{"formula": "SnPt2Sb3", "sg": "Pm", "case": "Pb substituting for Sb (site 3 of 3), 16.7% Pb doping", "xc": "HSE06 hybrid DFT", "density of states within about 0.4 eV of the Fermi level [states/eV per atom]": 0.244}
{"formula": "NbSe2", "sg": "P6_3/mmc", "case": "P substituting for Se (site 2 of 2), 1/32 substitution", "xc": "HSE06+D3(BJ)", "remark": "doubtful: the cells may differ in a second way, such as a distortion that only some of them made, so their differences needn't come from the stated change", "density of states within about 0.4 eV of the Fermi level [states/eV per atom]": 0.452}
{"formula": "Ni5B3", "sg": "Fmmm", "case": "Pt substituting for Ni (4-fold site), 1/20 substitution", "xc": "r2SCAN meta-GGA", "density of states within about 0.4 eV of the Fermi level [states/eV per atom]": 0.487}
{"formula": "Zn2CuPd9", "sg": "P4/mmm", "case": "Al substituting for Zn, 1/8 substitution", "xc": "r²SCAN-L", "density of states within about 0.4 eV of the Fermi level [states/eV per atom]": 0.837}
{"formula": "Cr2CeCSi2", "sg": "P4/mmm", "case": "neutral Cr vacancy, 24-atom supercell", "xc": "r2SCAN meta-GGA", "density of states within about 0.4 eV of the Fermi level [states/eV per atom]": 0.919}
{"formula": "Al3MgCa2", "sg": "R-3m", "case": "Sn substituting for Al, 1/24 substitution", "xc": "r2SCAN meta-GGA", "density of states within about 0.4 eV of the Fermi level [states/eV per atom]": 0.494}
{"formula": "InPt9Ta2", "sg": "P4/mmm", "case": "neutral Ta-on-Pt antisite defect (site 4 of 4), 24-atom supercell", "xc": "r2SCAN meta-GGA", "density of states within about 0.4 eV of the Fermi level [states/eV per atom]": 0.467}
{"formula": "Mg2TaPd9", "sg": "P4/mmm", "case": "neutral N interstitial, 24-atom cell", "xc": "MS-PBEl", "density of states within about 0.4 eV of the Fermi level [states/eV per atom]": 0.558}
{"formula": "SnGa2In9", "sg": "Pmmm", "xc": "SCAN+rVV10", "density of states within about 0.4 eV of the Fermi level [states/eV per atom]": 0.426}
{"formula": "Al4Pt3Rh", "sg": "R3", "xc": "MS0", "density of states within about 0.4 eV of the Fermi level [states/eV per atom]": 0.417}
{"formula": "Sn2MnZr3Hf3", "sg": "P-62m", "case": "As substituting for Sn, 25% As doping", "xc": "DFT (PBEsol)", "density of states within about 0.4 eV of the Fermi level [states/eV per atom]": 0.972}
{"formula": "Zn4AuRh3", "sg": "Pmmm", "case": "Ni substituting for Zn (next to 4 Au and 4 Rh), 1/16 substitution", "xc": "r2SCAN meta-GGA", "density of states within about 0.4 eV of the Fermi level [states/eV per atom]": 0.442}
{"formula": "inverse spinel Fe3O4", "case": "Si substituting for O, 6.25% Si doping", "xc": "HSE06 hybrid DFT", "density of states within about 0.4 eV of the Fermi level [states/eV per atom]": 0.028, "spin polarisation near the Fermi level [%]": -99.28, "net spin moment of the cell [μB]": 46, "largest spin moment on one atom [μB]": 4.126}
{"formula": "perovskite VYbO3", "xc": "DFT (PBEsol)", "remark": "doubtful", "density of states within about 0.4 eV of the Fermi level [states/eV per atom]": 1.956, "largest spin moment on one atom [μB]": 0.956, "experiment": "ordered moment 1.37 μB (for V, 1.5 K, neutron powder diffraction)"}
{"formula": "MnCr2Ti", "sg": "F-43m", "case": "Sn substituting for Cr (next to 4 Cr and 4 Ti), 1/16 substitution", "xc": "HSE03", "density of states within about 0.4 eV of the Fermi level [states/eV per atom]": 0.589}
{"formula": "PtLaSb", "sg": "P6_3mc", "case": "neutral interstitial La, 24-atom supercell", "xc": "r2SCAN meta-GGA", "density of states within about 0.4 eV of the Fermi level [states/eV per atom]": 0.404}
{"formula": "Al2Pt3Mg3", "sg": "P6_3/mcm", "case": "neutral interstitial Pt, 32-atom supercell", "xc": "DFT-LDA", "density of states within about 0.4 eV of the Fermi level [states/eV per atom]": 0.349}
{"formula": "TiRhAs", "sg": "Pnma", "xc": "HISS", "remark": "doubtful: the average over energy may be far from the value at the Fermi level itself, and can even change the other way", "density of states within about 0.4 eV of the Fermi level [states/eV per atom]": 0.196}
{"formula": "Al3Ag5", "sg": "R3m", "case": "Si substituting for Al (site 1 of 3), 1/12 substitution", "xc": "DFT-LDA", "remark": "doubtful", "density of states within about 0.4 eV of the Fermi level [states/eV per atom]": 0.272}
{"formula": "Y2Pt3AlSi4", "sg": "P-4m2", "xc": "optB86b-vdW", "remark": "doubtful", "density of states within about 0.4 eV of the Fermi level [states/eV per atom]": 0.276}
{"formula": "Ti3VTe6", "sg": "R-3", "case": "neutral Te-on-Ti antisite (7-fold site), 30-atom cell", "xc": "WC", "density of states within about 0.4 eV of the Fermi level [states/eV per atom]": 0.722, "spin polarisation near the Fermi level [%]": 22.30, "net spin moment of the cell [μB]": 8.629, "largest spin moment on one atom [μB]": 2.203}
{"formula": "CoMn2Cr", "sg": "Fm-3m", "xc": "r2SCAN meta-GGA", "remark": "doubtful", "density of states within about 0.4 eV of the Fermi level [states/eV per atom]": 0.310, "spin polarisation near the Fermi level [%]": 85.61, "largest spin moment on one atom [μB]": 3.417}
{"formula": "MoN", "sg": "P3m1", "case": "Pb substituting for Mo, 1/18 substitution", "xc": "DFT (PBEsol)", "density of states within about 0.4 eV of the Fermi level [states/eV per atom]": 0.524}
{"formula": "NbTiC", "sg": "R-3m", "xc": "DFT (PBEsol)", "density of states within about 0.4 eV of the Fermi level [states/eV per atom]": 0.644}